Calculated properties

## CsRbGa6 [Cm, no. 8], sheared by +3.6% between the [010] and [100] axes
DFT (PBEsol) results
mean nearest-neighbour (NN) spacing: 2.805 angstrom
shortest center-to-vertex distance in the Rb coordination polyhedron: 3.541 angstrom
maximum distance from Rb to its first-shell neighbors: 4.201 angstrom

## InGaP2 [P3m1, no. 156]
DFT (r2SCAN) results
average volume per atom: 22.9 A^3/atom

## La3Ti2N3O4 [I-4m2, no. 119], under uniaxial strain of -1% in the [110] direction
DFT (PBE) results
lattice parameter a: 3.930 angstrom
c lattice constant: 20.86 angstrom
density: 6.373 g/cc
mean nearest-neighbour (NN) spacing: 2.155 angstrom
shortest center-to-vertex distance in the Ti coordination polyhedron: 1.932 angstrom
maximum distance from Ti to its first-shell neighbors: 1.983 angstrom

## GaBNSb [R3m, no. 160]
r2SCAN+rVV10 results
DOS within ~0.2 eV of EF: 0.109 states/eV per atom

## MgCdZnO3 [Imm2, no. 44], under uniaxial strain of +3% in the [100] direction
DFT (PBE) results
remark: doubtful
average ε∞: 5.038
mean long-wavelength refractive index: 2.244

## cadmium oxide [P4_2/mnm, no. 136]
PET-MAD-S 1.6 (machine-learned potential) results
average volume per atom: 16.9 A^3/atom
experiment: CdO (Fm-3m): volume 12.94 Å³/atom (diffraction)

## AlGa3P3N [R3m]
HSEsol results
calculated smallest direct gap: 0.992 eV

## YSi2NbO8 [I-4m2, no. 119]
RPBE results
calculated smallest direct gap: 2.883 eV